Simulation summary

Ga (Cmce), +1.8% shear strain between [010] and [001] | DFT-PBEsol | electron-phonon resistivity at 300 K 13 μΩ cm; vs experimental value: unstrained Ga (Cmce): resistivity 15.05 μΩ cm (polycrystal, 293 K)
wurtzite ZnSe | optB88-vdW | V/N 24 Å³ per atom; vs experimental value: volume 22.39 Å³/atom (diffraction)
tungsten palladium silicide (WPdSi) (No. 216) | DFT (r2SCAN) (remark: without LO-TO splitting) | highest optical phonon frequency at Γ 251 cm⁻¹
cubic BN, +3% equibiaxial strain in (110), other strain components zero | DFT-PBE | average electron effective mass 0.39 m_0
yttrium aluminum nitride (YAlN2) (No. 156) | MACE-MPA-0+D3(BJ) (machine-learned potential) | B0 141 GPa
SrAlSiH (No. 156), biaxially strained by -0.75% in the (0001) plane | DFT-PBEsol | single-crystal elastic constant C33 62.28 GPa | single-crystal elastic constant C44 45.69 GPa | energy difference ΔE with respect to the unstrained lattice 1.238 meV/atom | mean in-plane stress σ∥ (positive = tensile) -1.337 GPa | isotropic Poisson ratio (VRH) 0.194 | polycrystalline longitudinal sound velocity 5.968 km/s
rutile GeO2 (P42/mnm) | PET-OMAD-S (machine-learned potential) | Voigt–Reuss–Hill shear modulus 128.0 GPa | VRH Young's modulus 323.4 GPa | single-crystal elastic constant C11 281.3 GPa | single-crystal elastic constant C12 181.1 GPa | single-crystal elastic constant C13 164.6 GPa | single-crystal elastic constant C33 528.9 GPa; vs experimental value: shear modulus 150.8 GPa (rutile structure, 298 K, isotropic average), Young's modulus 378 GPa (tetragonal, isotropic average), C11 337.2 GPa (rutile structure, 298 K), C12 188.2 GPa (rutile structure, 298 K), C13 187.4 GPa (single crystal, ultrasonics), C33 599.4 GPa (single crystal, ultrasonics)
hexagonal MoP | DFT-PBE | lowest optical phonon frequency at Γ (imaginary shown as negative) 392.3 cm⁻¹